MGGAC predicts that Pb2 S1 Te1 (R-3m, rhombohedral) has a calculated energy gap of 1.0 eV. HSE06 predicts that Ge4 Mo1 W1 (Cmmm, orthorhombic) (at 3 GPa) has a calculated energy gap of 0.0 eV. LDA predicts that As2 Cu3 K3 (R-3m, rhombohedral) (on the lattice of K3Cu3P2) has a calculated energy gap of 1.0 eV. SCAN0 predicts that Hf1 Mg1 N2 (I41/amd, tetragonal) (+2.4% uniaxial strain along [100]) has a calculated energy gap of 2.7 eV. HSE06 predicts that Al2 Ga1 In1 N4 (I-4, tetragonal) has a calculated energy gap of 3.3 eV. RS-DDH gives CdZn4S5 (R3m) a calculated energy gap of 2.9 eV. As measured, CdZn4S5 (alloy, F-43m) has a band gap of 3.25 eV (film, 190 nm, optical absorption). HISS+SOC predicts that Ge1 Ir1 Ta1 (P-6m2, hexagonal) (on the lattice of HfIrGe) has a calculated energy gap of 0.0 eV. As measured, unstrained Ge1 Ir1 Ta1 (cubic half-Heusler (LiAlSi-type), F-43m) has a band gap of 1.64 eV (ceramic, 300 K, UV-vis diffuse reflectance). HSE06 gives Ba1 Cu2 O2 (I41/amd, tetragonal) a calculated energy gap of 2.6 eV. ωB97X gives Co1 Sb1 Te1 (P213, cubic) a calculated energy gap of 4.7 eV. AM05 gives Cu2CdGeTe4 (I-42m) (on the lattice of Cu2CdSnTe4) a calculated energy gap of 0.0 eV. HSE06 gives Au1 La2 Sb1 (P4/mmm, tetragonal) a calculated energy gap of 0.0 eV. LDA predicts that Ni1 Pt1 V6 (Pm-3, cubic) has a calculated energy gap of 0.0 eV. vdW-DF3-opt1 predicts that C4 Cd1 Hg1 N4 S4 (I-4, tetragonal) (on the lattice of HgZnC4N4S4) (remark: doubtful: it relaxed to a cell whose proportions differ from the given one's by over 8%) has a calculated energy gap of 2.3 eV. As measured, unstrained C4 Cd1 Hg1 N4 S4 (I-4) has a band gap of 3.27 eV. r²SCAN+rVV10 predicts that Br1 I7 O2 Te2 (P1, triclinic) has a calculated energy gap of 1.8 eV. vdW-DF-C09 gives C2 Ge1 Si1 Ti4 (P-6m2, hexagonal) a calculated energy gap of 0.0 eV. HISS gives CsNa2LaCl6 (R3) (on the lattice of CsNa2YCl6) a calculated energy gap of 7.2 eV. HSE06 gives Si1 Sn1 (P-6m2, hexagonal) (+2% biaxial strain in the (0001) plane, other dimensions held) a calculated energy gap of 0.4 eV. HISS predicts that C2 N3 Zr5 (P-6m2, hexagonal) has a calculated energy gap of 0.0 eV. LDA predicts that Ba1 Cu2 Rh1 (R-3m, rhombohedral) has a calculated energy gap of 0.0 eV. RS-DDH gives As4 Be2 Ge1 Sn1 (I-4, tetragonal) a calculated energy gap of 1.2 eV. HSE06+D3(BJ) gives Bi2 S1 Sb2 Se1 Te4 (Cm, monoclinic) (+1% uniaxial strain along [001]) a calculated energy gap of 0.8 eV. HSE12s gives Cr5 Ga2 Hf1 (P-4m2, tetragonal) a calculated energy gap of 0.0 eV. DD-PBE0 predicts that Ca1 Cs2 S2 (Ibam, orthorhombic) (on the lattice of Cs2CaSe2) has a calculated energy gap of 4.3 eV. HISS gives beta-niobium hemicarbide a calculated energy gap of 0.0 eV. In the lab, NbC0.5 (alloy, orthorhombic) shows a band gap of 0 eV (a metal, no gap). r²SCAN+SOC predicts that Nb1 Ru2 Ta2 W1 (Cmmm, orthorhombic) (at 15 GPa) has a calculated energy gap of 0.0 eV. HISS predicts that Ge2 Mg3 Pt1 Si3 (P-62m, hexagonal) (on the lattice of Mg3PtGa3Ge2) has a calculated energy gap of 0.0 eV. PBEsol gives FeB-type LaCu a calculated energy gap of 0.0 eV. HSE06 gives Sc2 Sn1 Zn2 (Cmmm, orthorhombic) a calculated energy gap of 0.0 eV. HSE06 gives Al2 As2 Ga1 Sb1 (I-4m2, tetragonal) a calculated energy gap of 1.7 eV. WC gives orthorhombic NiGe (Pnma) (-3% biaxial strain in the (001) plane, other dimensions held) a calculated energy gap of 0.0 eV. HISS predicts that Sc4Au4CuAg3 (I4mm) has a calculated energy gap of 0.0 eV. PBE0-1/3 gives Rb2 S1 Sb2 Te3 (P1, triclinic) a calculated energy gap of 2.9 eV.